| compound | symmetry | case | experiment | theory | remark | result |
|---|---|---|---|---|---|---|
| Ga4Ti2Ca | No. 139 | - | - | GGA-PBEsol | - | GH 54.13 GPa; VRH-averaged elastic modulus E 135.2 GPa; second-order elastic constant C11 150.8 GPa; second-order elastic constant C12 70.02 GPa; second-order elastic constant C13 65.74 GPa; second-order elastic constant C33 111.7 GPa |
| Rb4I3BrF4 | No. 38 | - | - | r2SCAN+D3(BJ)-ATM | - | minimum optical phonon frequency ω_min at the Γ point (imaginary modes negative) 31.60 cm-1; average high-frequency dielectric constant 2.861; direction-averaged n(0) 1.691 |
| NiSi | No. 71 | - | - | MACE-MPA-0 (machine-learned potential) | doubtful: it relaxed to a cell whose proportions differ from the given one's by over 8% | minimum optical phonon frequency ω_min at the Γ point (imaginary modes negative) -35.25 cm-1 |
| GaAl3PSb3 | Pm | - | - | GGA-PBEsol | - | ΔEf -0.18 eV atom⁻¹ |
| SnAuBa | No. 187 | - | - | GGA-PBEsol | doubtful: it relaxed to a cell whose proportions differ from the given one's by over 8% | B0 42 GPa |
| TlGaSSe | P63mc | +1.2% biaxial strain in the (0001) plane | - | HSE06+D3(BJ) | - | average volume per atom 25.0 Å³ per atom |
| RuNiPd8V2 | No. 12 | +2.4% uniaxial strain along [010], other dimensions held | - | HSE | - | theoretical VBM–CBM gap 0.00 eV |
| RhTiAs | No. 216 | - | - | PET-OMat-S (machine-learned potential) | - | minimum optical phonon frequency ω_min at the Γ point (imaginary modes negative) 210.7 cm-1; orientation-averaged phonon thermal conductivity at 300 K 27.30 W/(m K); mean κ_lat of the monoisotopic crystal at T = 300 K 27.59 W/(m K) |
| BaSrAu4O4 | I-4m2 | - | - | r²SCAN | - | theoretical VBM–CBM gap 1.98 eV |
| SrPbSSe | R3m | - | - | MN12-SX | - | theoretical VBM–CBM gap 2.48 eV |
| Zr2Hf | No. 187 | - | - | vdW-DF3-opt1 | - | average volume per atom 22.0 Å³ per atom |
| Al3NiLa4 | No. 25 | on the lattice of La4NiGa3 | - | PET-OMat-S (machine-learned potential) | without LO-TO splitting | maximum zone-center phonon frequency (no LO-TO splitting) 337 cm-1 |
| HfCdF6 | No. 225 | - | - | optB88-vdW | - | average volume per atom 19.0 Å³ per atom |
| CaO | No. 194 | - | CaO (Fm-3m): transverse speed of sound 4.92 km/s (298 K); CaO (rock salt, Fm-3m): Poisson's ratio 0.218 (298 K, Hill average of single-crystal constants, pulse ultrasonics), longitudinal speed of sound 8.12 km/s (polycrystal), Debye temperature 674.9 K (single crystal, 298 K, from elastic constants, Hill average from single-crystal constants) | GGA-PBEsol | - | second-order elastic constant C33 308.3 GPa; second-order elastic constant C44 45.36 GPa; Hill-averaged Poisson ratio 0.256; longitudinal sound velocity vl (polycrystalline) 7.568 km/s; aggregate shear-wave velocity VS 4.333 km/s; elastic Debye temperature θD 600.8 K |
| AlAgSe2O8 | No. 12 | - | - | PET-MAD-S 1.6 (machine-learned potential) | - | average volume per atom 13.0 Å³ per atom |
| NbV2In | P4/mmm | - | - | DFT-LDA | - | average volume per atom 15.8 Å³ per atom |
| CN | Pnnm | -3% biaxial strain in the (010) plane | - | TPSS | - | theoretical direct gap Eg,dir 5.345 eV |
| NbHfN2 | No. 25 | - | - | WC | - | density of states within about 0.2 eV of the Fermi energy 0.551 states/eV per atom; Fermi-surface average of vF 3.288 10⁵ m/s |
| CaAsPN4 | Cc | - | - | DFT-LDA | - | theoretical VBM–CBM gap 3.01 eV |
| Pt3Ir5 | No. 123 | at 7.5 GPa | - | optB88-vdW | - | average volume per atom 14.7 Å³ per atom |
| Zn3MgTe4 | No. 215 | +3% biaxial strain in the (110) plane | unstrained Zn3MgTe4 (alloy, F-43m): band gap 2.4 eV (UV-vis-NIR transmittance) | DD-RSH-CAM | - | theoretical VBM–CBM gap 2.30 eV |
| VWS2Se2 | No. 187 | - | - | HSE06+D3(BJ) | - | theoretical VBM–CBM gap 0.43 eV |
| SnPt2Co | No. 123 | on the lattice of RhPt2Sn | - | r2SCAN+rVV10 | - | theoretical VBM–CBM gap 0.00 eV |
| SbTe5 | P2/m | +3% biaxial strain in the (001) plane | - | PET-OMAD-S (machine-learned potential) | - | total energy per atom referenced to zero strain 2.992 meV atom⁻¹; average in-plane normal stress (+ tensile, − compressive) 0.449 GPa |